TiWAl in Cmcm / vdW-DF2 / atomic volume 16.5 Å³/atom
AuAg4In3 in P-6m2 / DFT-r2SCAN / atomic volume 20.3 Å³/atom
GeSn5C2 in R3m / HSE12s / atomic volume 22.0 Å³/atom
Pd4Ag3 in I4/mmm / DFT-PBEsol / atomic volume 15.4 Å³/atom
NaPt3B in P6/mmm / PET-OMAD-S (machine-learned potential) / atomic volume 14.6 Å³/atom; vs observed: volume = 14.67 Å³/atom (diffraction)
Mn2SnS4 in Cmmm / DFT-r2SCAN / atomic volume 20.1 Å³/atom
chalcopyrite CdSiAs2, +1% biaxial strain parallel to (100) / PET-MAD-S 1.6 (machine-learned potential) / atomic volume 24.2 Å³/atom
PbSbO2I in I4mm / DFT-r2SCAN / atomic volume 21.6 Å³/atom
Li3BiSe4 in Cmmm / DFT (LDA) / atomic volume 20.2 Å³/atom
D022 VPt3 in I4/mmm, +1.5% uniaxial strain along [110] / MEAM (force field) / atomic volume 14.6 Å³/atom; vs observed: unstrained VPt3 (I4/mmm): volume = 14.36 Å³/atom (diffraction)
V3Zn in Pm-3n / DFT-r2SCAN / atomic volume 13.3 Å³/atom
zinc-blende NiN / SOGGA / atomic volume 9.6 Å³/atom
LiKSSe4 in I-4 / MS-B86bl / atomic volume 33.8 Å³/atom
WZr4TiN6 in P4mm / DFT-r2SCAN / atomic volume 11.3 Å³/atom
Li2ZnGeTe4 in I-4 / PET-OMat-S (machine-learned potential) / atomic volume 30.7 Å³/atom
Pd3Cu5 in Cmmm, [001] axis strained uniaxially by +2.4% / MEAM (force field) / atomic volume 12.4 Å³/atom
CsZn2BO3Cl2 in R32, -1% biaxial strain parallel to (0001) / SevenNet-0 (machine-learned potential) / atomic volume 23.8 Å³/atom
BeCd2ZnTe4 in R3m / PBE0+SOC / atomic volume 30.3 Å³/atom
hexagonal perovskite CsVCl3 / DFT-PBEsol (remark: not the ground state) / atomic volume 25.8 Å³/atom; vs observed: volume = 27.28 Å³/atom (diffraction)
BaCa2Zn in P4/mmm / DFT-r2SCAN / atomic volume 37.5 Å³/atom
Sn2PtS2Se4 in P3m1 / r2SCAN+rVV10 / atomic volume 23.5 Å³/atom
Tl3TaTe4 in I-43m / PET-OMat-S (machine-learned potential) / atomic volume 37.8 Å³/atom
SiBr2Cl in C2/m, at 0.5 GPa / rVV10 / atomic volume 30.1 Å³/atom
Th2SiGeSe2 in Immm / HISS / atomic volume 23.6 Å³/atom
V4Nb in R-3m, at 12 GPa / DFT-PBEsol / atomic volume 13.1 Å³/atom
TaNb2Au6Al3 in Cmmm / DFT-r2SCAN / atomic volume 16.7 Å³/atom
YbAgSb in F-43m / rMS-RPBEl / atomic volume 25.3 Å³/atom; vs observed: YbAgSb (Pnma): volume = 24.57 Å³/atom (diffraction)
NaLi2BrI2 in I4/mmm, at 3 GPa / PET-OMat-S (machine-learned potential) / atomic volume 24.4 Å³/atom
Al3NP2 in Imm2 / PET-OMAD-S (machine-learned potential) / atomic volume 16.4 Å³/atom
Ca2Pt3Cu in R-3m / DFT-HSE06 / atomic volume 18.2 Å³/atom
Y2PtTe in R3m / PET-OMat-S (machine-learned potential) / atomic volume 27.6 Å³/atom
Ta2RhSi2 in P4/mbm / optB88-vdW / atomic volume 15.1 Å³/atom